Calculated properties

Calculations on TiMoSe₂O₂ (P6̄m2) with GGA-PBE yield a computed band gap of 0.00 eV. With GGA-PBE, we obtain for Mg₃CTe (Pm3̄m) (biaxially strained by -2.4% in the (001) plane) a computed band gap of 0.50 eV. Calculations on MgTa₂O₆ (magnesium tantalate) (P4₂/mnm) with HSE06@PBE yield a computed band gap of 4.80 eV. Experimentally, it has a band gap of 4.28 eV (absorption edge in optical transmission). With HSE03, we obtain for GaAl₂N₃ (Cm) (Cm site ordering, fraction of unlike pairs = 39%) a computed band gap of 4.18 eV. In the lab, GaAl2N3 (alloy, P63mc) shows a band gap of 4.87 eV (film, optical transmittance and reflectance). With GGA-PBE, we obtain for NiAs-type chromium antimonide (input structure in space group P63/mmc) a computed band gap of 0.00 eV. In experiments on it, the band gap is 0 eV (a metal, no gap). Calculations on MgGe₂O₅ (Cmcm) (at 5 gigapascals) with HSE yield a computed band gap of 4.51 eV. Calculations on SnSe₂ (tin diselenide) (P6₂22) with GGA-PBE yield a computed band gap of 0.16 eV. In experiments on SnSe2 (1T layered hexagonal (trigonal), P-3m1), the band gap is 1.21 eV (77.6 K, scanning tunneling spectroscopy). With HSE06@PBE, we obtain for MgHg₃Zn₂S₆ (P3m1) (ε = -2.25% along [0001], all other strain components zero) a computed band gap of 1.31 eV. With HSE, we obtain for TiS₂ (titanium disulfide) (Pca2₁) a computed band gap of 1.08 eV. Measurements on TiS2 (C6, P-3m1) find an optical gap of 0.7 eV (298 K, Ti1+xS2, x near 0). With DFT-LDA, we obtain for SnGe₃C₄ (P3m1) a computed band gap of 1.55 eV. With HSE06@PBE, we obtain for cubic gallium arsenide (shear strain of +1.5% between the [110] and [001] directions) a computed band gap of 1.20 eV. Measurements on unstrained GaAs (F-43m) find a band gap of 1.4 eV (300 K). Calculations on In₄TeSeS₂ (P3m1) with HSE06@PBE yield a computed band gap of 0.83 eV. Calculations on WMo (Cmmm) (biaxially strained by +1.5% in the (010) plane) with PW91 yield a computed band gap of 0.00 eV. With GW (G0W0 from PBE), we obtain for MgTiO₃ (magnesium titanate) (P4mm) (at 5 gigapascals) a computed band gap of 4.14 eV. In experiments on MgTiO3 (geikielite, R-3) at ambient pressure, the band gap is 3.7 eV. With LAK, we obtain for TiSiO₄ (titanium orthosilicate) (P2) (biaxially strained by +1.5% in the (100) plane) a computed band gap of 4.57 eV. With WC, we obtain for a two-dimensional crystal of TaS₂ (tantalum disulfide) a computed band gap of 0.00 eV. Calculations on TlScZr2O6 (Amm2) (on the lattice of TlAlZr2O6) with GGA-PBE yield a computed band gap of 3.26 eV. Calculations on CoCu (P6̄m2) (biaxially strained by -2.4% in the (112̄0) plane) with PW91 yield a computed band gap of 0.00 eV. With GFN1-xTB (tight binding), we obtain for a two-dimensional crystal of MoSe₂ (molybdenum diselenide) a computed band gap of 1.30 eV. Calculations on Hg₅S₂Se₂Te (Imm2) (Imm2 site ordering, fraction of unlike pairs = 29%) with PBEsol+D3(BJ) yield a computed band gap of 0.00 eV. Calculations on a two-dimensional crystal of In₂SeS (biaxial in-plane strain ε = -1.5%) with HSE06@PBE yield a computed band gap of 2.84 eV. With HSE03, we obtain for ScGe₂SbTe₅ (P3m1) a computed band gap of 0.56 eV. With GGA-PBEsol, we obtain for In₂GaAlN₄ (P3m1) (P3m1 site ordering, fraction of unlike pairs = 10%) a computed band gap of 0.19 eV. Calculations on willemite-II silicon nitride (I4̄3d) with GGA-PBEsol yield a computed band gap of 3.95 eV. Measurements on Si3N4 (amorphous) find a band gap of 5.0 eV (approximate value).